ordered In₀.₇₅Ga₀.₂₅Se₀.₆₂₅S₀.₃₇₅ in Pm, under biaxial strain of -1.6% in the (001) plane
functional: PBE+D3(BJ)
atomic volume: 26 Å³ per atom

NbHf₃O₈ in Pmm2, under uniaxial strain of -1.5% in the [001] direction
functional: PET-OMAD-S (machine-learned potential)
atomic volume: 11 Å³ per atom

ordered HfS₀.₆Se₁.₄ in P3m1
functional: DFT-LDA
atomic volume: 23 Å³ per atom

Au₂Mn in I4/mmm, pressurized to 15 GPa
functional: CHGNet 0.3.0 (machine-learned potential)
atomic volume: 16 Å³ per atom

Fe₃Se₄ in C2/m, FM state
functional: DFT (PBEsol)
atomic volume: 15 Å³ per atom
lab value: Fe3Se4 (C2/m): volume 17.70 Å³/atom (diffraction)

Pb₂AlCo₂ in P3̄m1, under biaxial strain of +1% in the (0001) plane
functional: MACE-MPA-0 (machine-learned potential)
remark: doubtful: it relaxed to a cell whose proportions differ from the given one's by over 8%
atomic volume: 21 Å³ per atom

CuAgCo in P3m1
functional: DFT (PBE)
atomic volume: 14 Å³ per atom

Te₂MoS₉ in Cmmm
functional: PET-MAD-S 1.6 (machine-learned potential)
atomic volume: 28 Å³ per atom

Mg₂SiO₄ in P3̄m1
functional: r2SCAN+D3(BJ)
atomic volume: 10 Å³ per atom
lab value: Mg2SiO4 (Pnma): volume 10.36 Å³/atom (295 K, diffraction)

MnCdPI in Cm
functional: DFT-LDA
atomic volume: 24 Å³ per atom

rock-salt PbTe in Fm3̄m, under biaxial strain of -1.5% in the (110) plane
functional: DFT (PBE)
atomic volume: 35 Å³ per atom
lab value: unstrained PbTe (Fm-3m): volume 33.60 Å³/atom (diffraction)

t-HfO₂
functional: PET-OMAD-S (machine-learned potential)
atomic volume: 11 Å³ per atom
lab value: HfO2 (P21/c): volume 11.53 Å³/atom (diffraction)

Ni₃O₄ in Fd3̄m
functional: DFT (PBEsol)
atomic volume: 9 Å³ per atom

NiPtNb₂Si₂ in P2₁/m
functional: SevenNet-l3i5 (machine-learned potential)
atomic volume: 15 Å³ per atom

BiSbTe₃ in Cm, pressurized to 1 GPa
functional: PBE+D3(BJ)
atomic volume: 31 Å³ per atom

TiSi in F-43m, at 12 GPa
functional: SevenNet-0 (machine-learned potential)
atomic volume: 21 Å³ per atom